K3AsS4 [I-43m], no spin; HSEsol; calculated lowest direct bandgap: 3.23 eV; theoretical density: 2.43 g/cm3
rock-salt KCl [Fm-3m]; HSE06; calculated lowest direct bandgap: 6.60 eV; vs experimental value: band gap 8.7 eV
Ba3CaTa2O9 [P-3m1]; HSE06; calculated lowest direct bandgap: 5.05 eV; theoretical density: 7.23 g/cm3; decomposition energy (negative if stable): -63 meV per atom
BaBe(AsO$_4$)F [Cc]; HSE06; calculated lowest direct bandgap: 6.94 eV
SrTi(PO$_4$)$_2$ [C2/c]; HSE06; calculated lowest direct bandgap: 4.56 eV; calculated band gap including spin-orbit coupling: 4.56 eV; vs experimental value: SrTi(PO4)2 (phase not stated): optical gap 3.6 eV (UV absorption edge, UV-Vis absorption)
YMoB$_4$ [Pbam]; HSE06; calculated lowest direct bandgap: 0.63 eV; calculated band gap including spin-orbit coupling: 0.51 eV; theoretical density: 6.04 g/cm3; decomposition energy (negative if stable): -52 meV per atom; vs experimental value: band gap 0.28 eV (resistivity vs temperature)
KIrS$_2$ [R-3m]; HSE06; calculated lowest direct bandgap: 2.50 eV; calculated band gap including spin-orbit coupling: 2.35 eV
Ba2MgB6O12 [R-3]; HSE06; calculated lowest direct bandgap: 7.41 eV; theoretical density: 3.78 g/cm3; decomposition energy (negative if stable): 9 meV per atom
α-Ag$_3$VO$_4$; HSE06; calculated lowest direct bandgap: 2.42 eV
V$_3$MoO$_6$ [R3]; HSE06; calculated lowest direct bandgap: 1.81 eV
InSb$_2$S$_4$I [C2/m]; HSE06+D3; calculated lowest direct bandgap: 2.11 eV; calculated band gap including spin-orbit coupling: 1.97 eV; theoretical density: 5.17 g/cm3; decomposition energy (negative if stable): 19 meV per atom
TiSn$_2$O$_4$ [P4$_2$/mbc]; HSEsol; calculated lowest direct bandgap: 1.93 eV; calculated band gap including spin-orbit coupling: 1.88 eV; theoretical density: 5.55 g/cm3; decomposition energy (negative if stable): 45 meV per atom; vs experimental value: band gap 1.5 eV (powder, surface photovoltage spectroscopy), optical gap 1.5 eV (roughly, the onset of the photovoltage, at an unstated temperature, by surface photovoltage spectroscopy, on a powder)
β-Rb$_2$CO$_3$; HSE06; calculated lowest direct bandgap: 5.03 eV
MgCdZn$_2$Te$_4$ [I-4]; HSE06; calculated lowest direct bandgap: 2.29 eV; calculated band gap including spin-orbit coupling: 1.99 eV
Cu2ZrSe3 [C2/m]; HSE06; calculated lowest direct bandgap: 1.32 eV; calculated band gap including spin-orbit coupling: 1.00 eV
GdBrF$_2$ [R-3m]; HSE06; calculated lowest direct bandgap: 6.10 eV; calculated band gap including spin-orbit coupling: 5.74 eV
Ag$_2$CdSiS$_4$ [I-42m]; r2SCANh; calculated lowest direct bandgap: 2.22 eV; calculated band gap including spin-orbit coupling: 2.06 eV; theoretical density: 4.52 g/cm3; decomposition energy (negative if stable): 15 meV per atom; vs experimental value: Ag2CdSiS4 (Pmn21): band gap 2.56 eV (powder, diffuse reflectance)
β-PbTeO$_3$; HSE06; calculated lowest direct bandgap: 4.04 eV
PtSeS [P3m1]; HSE06; calculated lowest direct bandgap: 1.17 eV
AgCuZnSiTe$_4$ [I-4]; HSE06+D3; calculated lowest direct bandgap: 1.13 eV; calculated band gap including spin-orbit coupling: 0.91 eV; theoretical density: 5.97 g/cm3; decomposition energy (negative if stable): 23 meV per atom
K2S5 [P212121]; HSE06; calculated lowest direct bandgap: 2.75 eV
K$_2$Te$_2$O$_5$ [P2$_1$/c]; HSE06; calculated lowest direct bandgap: 4.76 eV; calculated band gap including spin-orbit coupling: 4.61 eV
Ag$_2$CdSiTe$_4$ [I-4]; HSE06; calculated lowest direct bandgap: 1.48 eV; calculated band gap including spin-orbit coupling: 1.23 eV
CdGaSbTe [R3m]; HSE06+D3; calculated lowest direct bandgap: 0.87 eV; calculated band gap including spin-orbit coupling: 0.59 eV; theoretical density: 5.91 g/cm3; decomposition energy (negative if stable): 43 meV per atom
Zn2Sn3O8 [C2/m]; HSE06; calculated lowest direct bandgap: 3.25 eV; calculated band gap including spin-orbit coupling: 3.13 eV
Lu2MoO6 [C2/c]; HSE06; calculated lowest direct bandgap: 3.19 eV; calculated band gap including spin-orbit coupling: 3.18 eV
γ-In$_2$Se$_3$; HSE06; calculated lowest direct bandgap: 1.95 eV; calculated band gap including spin-orbit coupling: 1.86 eV; vs experimental value: band gap 1.81 eV (γ)
In2Ti2O7 [Fd-3m]; HSE06; calculated lowest direct bandgap: 2.28 eV; theoretical density: 5.96 g/cm3; decomposition energy (negative if stable): 126 meV per atom
Sr$_4$BiV$_6$WO$_{22}$ [P1]; HSE06; calculated lowest direct bandgap: 0.75 eV
Sr$_2$BiRuO$_6$ [C2/m]; HSE06; calculated lowest direct bandgap: 1.29 eV; calculated band gap including spin-orbit coupling: 1.12 eV
Ga$_8$RhTa$_7$F$_{48}$ [P1]; HSE06; calculated lowest direct bandgap: 3.48 eV
PbTi$_2$O$_6$ [Pbcn]; HSE06; calculated lowest direct bandgap: 3.44 eV; calculated band gap including spin-orbit coupling: 3.37 eV